DFT results

Crystal, Symmetry, Method, Remark, Result, experiment
Sc3CrO6, R-3, r²SCAN+U, the highest of several in any direction; with HSE06's ε∞, LO phonon at Γ 756 cm⁻¹, -
EuBiW2O9, Pnma, r²SCAN0, -, lattice constant a 32.178 Å; lattice constant b 5.630 Å; lattice constant c 3.984 Å, "a = 32.295, b = 5.652, c = 3.985 Å (293 K, diffraction, on the paper's own axes)"
NaCl-type CaSe, -, MS2, -, formation energy -2.2 eV/atom, "formation enthalpy = -368.2 kJ/mol (B1, 298.15 K)"
Sc5Ga3, P63/mcm, DFT-r2SCAN, -, formation energy -0.6 eV/atom, "formation enthalpy = -475.2 kJ/mol, or -0.6156 eV/atom (powder, 298 K, direct synthesis calorimetry)"
pyrochlore KOs2O6, -, vdW-DF3-opt2, -, volume 14 Å³/atom, volume = 14.25 Å³/atom (diffraction)
beta-UO3, -, "HSE06, corrected for spin-orbit coupling", -, theoretical least direct gap 2.93 eV, band gap = 2.17 eV (experimental value quoted from Idriss)
NdFeO3 perovskite, -, rev-vdW-DF2, 4f moments left out, spin moment of Fe 3.52 μB, "ordered moment = 4.57 μB (for Fe, 43 K)"
SrAuSi3, "I4mm, No. 107", revTPSS, -, longitudinal speed of sound 4.86 km/s; transverse speed of sound 2.67 km/s; Debye temperature 331 K, "Debye temperature = 410 K (polycrystal, calorimetric, low-temperature specific heat)"